Calculations on MoSTe [R3m] (at 1 GPa) with TASK yield a calculated energy gap of 0.47 eV. Calculations on ordered In0.6Al0.4P0.4As0.6 [R3m] with rSCAN yield a calculated energy gap of 1.04 eV. With r²SCAN, we obtain for InAg [P3m1] (+0.8% isotropic strain within the (0001) plane) a calculated energy gap of 0.00 eV. With revPBE, we obtain for LaTi3Si4 [Pm] (-1.2% biaxial strain in the (010) plane) a calculated energy gap of 0.00 eV. In the lab, LiBO2 (P21/c) at ambient pressure shows an optical gap of 7.56 eV (vacuum-UV transmission cutoff). With HSE06@PBE, we obtain for α-lithium metaborate (external pressure of 2 GPa) a calculated energy gap of 7.95 eV. Calculations on Sr2GaMnO5F [Pmmm] (+4.5% shear strain between [100] and [001]) with r²SCAN (remark: not the ground state) yield a calculated energy gap of 0.00 eV. Calculations on ordered Ta0.5Nb0.5C [P-6m2] (+0.75% isotropic strain within the (10-10) plane) with GGA-PBEsol yield a calculated energy gap of 0.00 eV. Calculations on a sheet of MoReS4 (-0.8% biaxial strain in its plane) with LDA+SOC yield a calculated energy gap of 0.00 eV. Calculations on Ti2LuCsO6 [Amm2] (external pressure of 1.5 GPa) with GGA-PBEsol yield a calculated energy gap of 2.35 eV. Calculations on VPO5 (vanadium oxyphosphate) [C2/c] with HSE03 yield a calculated energy gap of 2.11 eV. With GGA-PBEsol, we obtain for ZnCuTi2Si4 [P-4m2] (+3.6% isotropic strain within the (110) plane) a calculated energy gap of 0.00 eV. Calculations on Mo2WN3 [P-3m1] (-1.6% isotropic strain within the (0001) plane) with vdW-DF-cx yield a calculated energy gap of 0.00 eV.